Computed values

Crystal, Symmetry, Case, Theory, Remark, Result, observed
zirconium nitride, "P63/mmc, hexagonal", -3% isotropic strain within the (0001) plane, optB88-vdW, -, DOS within ~0.2 eV of EF 0.298 states/eV per atom, -
In2AuSb3, "Imm2, orthorhombic", using the In2GaSb3 cell parameters, PBE+D3, -, DOS within ~0.2 eV of EF 0.550 states/eV per atom, -
TaWS4, P-6m2, on the lattice of TaWSe4, rev-vdW-DF2, -, DOS within ~0.2 eV of EF 0.423 states/eV per atom, -
Cu2FeGeTe4, I-42m, at 4 GPa, rVV10, -, DOS within ~0.2 eV of EF 0.474 states/eV per atom; spin polarization around the Fermi energy -23.26 %; maximum spin magnetic moment on a single atom 2.532 Bohr magnetons, -
RuCuAg, I4mm, +0.5% biaxial strain in the (110) plane, WC, -, DOS within ~0.2 eV of EF 0.885 states/eV per atom; Fermi-surface average of vF 3.959 10⁵ m/s, -
Y2SbTe2S, P-3m1, -, DFT-PBE, -, DOS within ~0.2 eV of EF 0.531 states/eV per atom, -
GaSbAs2, "P-4m2, tetragonal", -, DFT-PBEsol, -, DOS within ~0.2 eV of EF 0.488 states/eV per atom; Fermi-surface average of vF 5.502 10⁵ m/s, -
MnRuAs, "P-62m, hexagonal", "(0001) plane strained biaxially by +3%, remaining dimensions unchanged", LAK, -, DOS within ~0.2 eV of EF 0.403 states/eV per atom; spin polarization around the Fermi energy 37.52 %; maximum spin magnetic moment on a single atom 4.099 Bohr magnetons; E_strain 24.49 meV/atom; half-trace of the in-plane stress tensor (compression negative) 7.456 GPa, -
Cu, Fd-3m, -, DFT-PBE, -, DOS within ~0.2 eV of EF 0.327 states/eV per atom, -
GeGa2Te4, "R-3m, rhombohedral", -, LDA (VWN), -, DOS within ~0.2 eV of EF 0.428 states/eV per atom, -
FeCoNi, "P3m1, trigonal", +1.5% isotropic strain within the (0001) plane, DFT-PBEsol, -, DOS within ~0.2 eV of EF 1.242 states/eV per atom; Fermi-surface average of vF 2.369 10⁵ m/s; spin polarization around the Fermi energy -74.69 %; maximum spin magnetic moment on a single atom 2.585 Bohr magnetons, -
IrPdSi2, "Pmc21, orthorhombic", using the IrNiSi2 cell parameters, DFT-PBE, -, DOS within ~0.2 eV of EF 0.233 states/eV per atom, -
AgCuCoSn, "R3m, rhombohedral", -, AM05, -, DOS within ~0.2 eV of EF 0.934 states/eV per atom; spin polarization around the Fermi energy -60.50 %; maximum spin magnetic moment on a single atom 1.383 Bohr magnetons, -
Sn3Se4Te2, "P-3m1, trigonal", -, rev-vdW-DF2, doubtful, DOS within ~0.2 eV of EF 0.328 states/eV per atom, -
GeSSe, "P-3m1, trigonal", -, PBE+D3(BJ), -, DOS within ~0.2 eV of EF 0.204 states/eV per atom, -
AgAl3, Cmmm, +1.6% uniaxial strain along [010], DFT-r2SCAN, -, DOS within ~0.2 eV of EF 0.329 states/eV per atom, -
WSiC2, P3m1, +1% biaxial strain in the (0001) plane, DFT-r2SCAN, "doubtful: the average over energy may be far from the value at the Fermi level itself, and can even change the other way", DOS within ~0.2 eV of EF 0.359 states/eV per atom, -
LaMnSi2, Cmcm, +3.6% biaxial strain in the (100) plane, DFT-PBE, -, DOS within ~0.2 eV of EF 0.413 states/eV per atom; spin polarization around the Fermi energy -9.89 %; maximum spin magnetic moment on a single atom 2.038 Bohr magnetons; E_strain 24.54 meV/atom; half-trace of the in-plane stress tensor (compression negative) 5.613 GPa, "unstrained LaMnSi2 (Cmcm): ordered moment 2.07 μB (for Mn, 2 K, neutron powder diffraction)"
Ti2CSi, "Pmmn, orthorhombic", external pressure of 3 GPa, DFT-r2SCAN, -, DOS within ~0.2 eV of EF 0.329 states/eV per atom, -
Pd2Ir2GeSi3, Pm, -, r2SCAN+rVV10, -, DOS within ~0.2 eV of EF 0.209 states/eV per atom, -
Pd3Y2AlI2, "I-4m2, tetragonal", -, PBE+D3(BJ), -, DOS within ~0.2 eV of EF 0.404 states/eV per atom, -
ordered Zr0.25Hf0.75Si, "Pm, monoclinic", using the ZrTi3Si4 cell parameters, DFT-PBEsol, -, DOS within ~0.2 eV of EF 0.217 states/eV per atom, -
HfSi, Cmmm, on the lattice of TiSi, DFT-r2SCAN, doubtful, DOS within ~0.2 eV of EF 0.304 states/eV per atom, -
BaSn3, "Pm-3m, cubic", -, DFT-r2SCAN, doubtful, DOS within ~0.2 eV of EF 0.357 states/eV per atom; Fermi-surface average of vF 5.440 10⁵ m/s, -